Q: What does r2SCAN give for SrBi<sub>2</sub>Al<sub>2</sub>O<sub>7</sub> in R32, No. 155?
A: The largest phonon frequency in the Brillouin zone is 949 cm^-1, the highest Γ-point LO phonon wavenumber is 949 cm^-1, the average phonon frequency is 361 cm^-1, the equivalent Debye temperature for the first phonon frequency moment is 692 K, the maximum phonon gap is 114 cm^-1 and the zero-point vibrational energy is 67.1 meV atom⁻¹.

Task: estimate the r2SCAN result for Sc<sub>2</sub>TiO<sub>5</sub> in Cmcm, No. 63.
Answer: largest phonon frequency in the Brillouin zone 861 cm^-1, highest Γ-point LO phonon wavenumber 861 cm^-1, average phonon frequency 383 cm^-1, equivalent Debye temperature for the first phonon frequency moment 735 K, maximum phonon gap 0 cm^-1 and zero-point vibrational energy 71.3 meV atom⁻¹

Q: What does r2SCAN give for TaCr2 in Fd-3m?
A: The largest phonon frequency in the Brillouin zone is 416 cm^-1, the average phonon frequency is 211 cm^-1, the equivalent Debye temperature for the first phonon frequency moment is 404 K, the maximum phonon gap is 9 cm^-1, the zero-point vibrational energy is 39.2 meV atom⁻¹ and the c<sub>v</sub> at 298 K is 0.239 J/(g K).

Task: estimate the r2SCAN result for CaCl2-type platinum dioxide.
Answer: largest phonon frequency in the Brillouin zone 736 cm^-1, highest Γ-point LO phonon wavenumber 731 cm^-1, average phonon frequency 425 cm^-1, equivalent Debye temperature for the first phonon frequency moment 815 K, maximum phonon gap 150 cm^-1 and zero-point vibrational energy 79.0 meV atom⁻¹

Q: What does r2SCAN give for filled skutterudite LaFe<sub>4</sub>P<sub>12</sub>?
A: The largest phonon frequency in the Brillouin zone is 434 cm^-1, the average phonon frequency is 300 cm^-1, the equivalent Debye temperature for the first phonon frequency moment is 576 K, the maximum phonon gap is 7 cm^-1, the zero-point vibrational energy is 55.8 meV atom⁻¹ and the c<sub>v</sub> at 298 K is 0.482 J/(g K).
As measured, it has a Debye temperature of 670 K (polycrystal, calorimetric, relaxation calorimetry).

Q: What does r2SCAN give for YNi<sub>4</sub>Si in Cmmm, No. 65?
A: The largest phonon frequency in the Brillouin zone is 402 cm^-1, the average phonon frequency is 204 cm^-1, the equivalent Debye temperature for the first phonon frequency moment is 392 K, the maximum phonon gap is 52 cm^-1, the zero-point vibrational energy is 38.0 meV atom⁻¹ and the c<sub>v</sub> at 298 K is 0.389 J/(g K).

Q: What does r2SCAN give for Ag2MgGeO4 in I-4?
A: The largest phonon frequency in the Brillouin zone is 786 cm^-1, the highest Γ-point LO phonon wavenumber is 786 cm^-1, the average phonon frequency is 318 cm^-1, the equivalent Debye temperature for the first phonon frequency moment is 611 K, the maximum phonon gap is 196 cm^-1 and the zero-point vibrational energy is 59.2 meV atom⁻¹.

Q: What does r2SCAN give for CaAl<sub>2</sub>SiO<sub>6</sub> in Cc, No. 9?
A: The largest phonon frequency in the Brillouin zone is 1092 cm^-1, the highest Γ-point LO phonon wavenumber is 1091 cm^-1, the average phonon frequency is 479 cm^-1, the equivalent Debye temperature for the first phonon frequency moment is 919 K, the maximum phonon gap is 17 cm^-1 and the zero-point vibrational energy is 89.1 meV atom⁻¹.
When CaAl2SiO6 (alloy, C2/c) is measured, the Debye temperature is 820 K (calorimetric, T^3 law applied to the lowest-temperature adiabatic heat capacities).

Task: estimate the r2SCAN+rVV10 result for CuAsS2 in Pnma.
Answer: largest phonon frequency in the Brillouin zone 387 cm^-1, highest Γ-point LO phonon wavenumber 387 cm^-1, average phonon frequency 195 cm^-1, equivalent Debye temperature for the first phonon frequency moment 373 K, maximum phonon gap 15 cm^-1 and zero-point vibrational energy 36.2 meV atom⁻¹

Task: estimate the r2SCAN result for PrZr<sub>3</sub>F<sub>15</sub> in R3m, No. 160.
Answer: largest phonon frequency in the Brillouin zone 683 cm^-1, highest Γ-point LO phonon wavenumber 664 cm^-1, average phonon frequency 273 cm^-1, equivalent Debye temperature for the first phonon frequency moment 523 K, maximum phonon gap 52 cm^-1 and zero-point vibrational energy 50.7 meV atom⁻¹

Q: What does r2SCAN+rVV10 give for CdSn<sub>2</sub>F<sub>6</sub>·6H<sub>2</sub>O in P-1, No. 2?
A: The largest phonon frequency in the Brillouin zone is 3538 cm^-1, the highest Γ-point LO phonon wavenumber is 3538 cm^-1, the average phonon frequency is 908 cm^-1, the equivalent Debye temperature for the first phonon frequency moment is 1742 K, the maximum phonon gap is 1655 cm^-1 and the zero-point vibrational energy is 168.8 meV atom⁻¹.

Q: What does r2SCAN give for ordered In<sub>1.5</sub>Ga<sub>0.5</sub>O<sub>3</sub> in R-3, No. 148?
A: The largest phonon frequency in the Brillouin zone is 677 cm^-1, the average phonon frequency is 339 cm^-1, the equivalent Debye temperature for the first phonon frequency moment is 651 K, the maximum phonon gap is 10 cm^-1, the zero-point vibrational energy is 63.1 meV atom⁻¹ and the c<sub>v</sub> at 298 K is 0.383 J/(g K).

Q: What does r2SCAN give for K<sub>2</sub>CdCr<sub>2</sub>O<sub>8</sub>·2H<sub>2</sub>O in P-1, No. 2?
A: The largest phonon frequency in the Brillouin zone is 3422 cm^-1, the highest Γ-point LO phonon wavenumber is 3422 cm^-1, the average phonon frequency is 638 cm^-1, the equivalent Debye temperature for the first phonon frequency moment is 1223 K, the maximum phonon gap is 1567 cm^-1 and the zero-point vibrational energy is 118.6 meV atom⁻¹.

Task: estimate the r2SCAN+U result for NdCu3Fe4O12 in Im-3.
Answer: largest phonon frequency in the Brillouin zone 633 cm^-1, highest Γ-point LO phonon wavenumber 600 cm^-1, average phonon frequency 362 cm^-1, equivalent Debye temperature for the first phonon frequency moment 695 K, maximum phonon gap 12 cm^-1 and zero-point vibrational energy 67.4 meV atom⁻¹

Task: estimate the r2SCAN+rVV10 result for Ba2HBr2F in P-4m2.
Answer: largest phonon frequency in the Brillouin zone 896 cm^-1, highest Γ-point LO phonon wavenumber 896 cm^-1, average phonon frequency 236 cm^-1, equivalent Debye temperature for the first phonon frequency moment 452 K, maximum phonon gap 502 cm^-1 and zero-point vibrational energy 43.9 meV atom⁻¹

Task: estimate the r2SCAN+rVV10 result for BaZnGeSe<sub>4</sub> in Ama2, No. 40.
Answer: largest phonon frequency in the Brillouin zone 305 cm^-1, highest Γ-point LO phonon wavenumber 305 cm^-1, average phonon frequency 140 cm^-1, equivalent Debye temperature for the first phonon frequency moment 269 K, maximum phonon gap 30 cm^-1 and zero-point vibrational energy 26.1 meV atom⁻¹